Simulation summary

At the BEEF-vdW level, VTe2 (P6_3mc) (+2.25% biaxial strain in the (0001) plane) shows a V/N of 27.9 Å³/atom. Measurements on unstrained VTe2 (C2/m) find a volume of 24.47 Å³/atom (diffraction).
According to PET-OMat-S (machine-learned potential), ScMn2 (Fd-3m) has a V/N of 14.0 Å³/atom.
At the DFT-PBEsol level, Nb2Cu (P6_3/mmc) shows a V/N of 15.6 Å³/atom.
According to DFT-PBEsol, HgZn4SeTe4 (Cm) (at 1.5 GPa) has a V/N of 27.1 Å³/atom.
According to SG4, Pb2Cd2SSe3 (R3m) has a V/N of 31.5 Å³/atom.
According to hybrid DFT (HSE06), SrGaSiH (P3m1) (-2.4% biaxial strain in the (10-10) plane) has a V/N of 18.1 Å³/atom. Experiment gives unstrained SrGaSiH (P3m1) a volume of 19.00 Å³/atom (diffraction).
According to PET-MAD-S 1.6 (machine-learned potential), ZrAgIn (P-62m) has a V/N of 20.3 Å³/atom.
According to hybrid DFT (HSE06), Rb2CuAgHfTe4 (C222) (at 2 GPa) has a V/N of 31.6 Å³/atom.
According to PET-OMat-S (machine-learned potential), La4BiAs2Te (Imma) has a V/N of 32.6 Å³/atom.
At the DFT (r2SCAN) level, In2BAl2P5 (I-4m2) shows a V/N of 20.5 Å³/atom.
At the PET-MAD-S 1.6 (machine-learned potential) level, NaSrSb (P6_3/mmc) shows a V/N of 31.7 Å³/atom.
At the BEEF-vdW level, MgLa2 (I4/mmm) shows a V/N of 33.5 Å³/atom.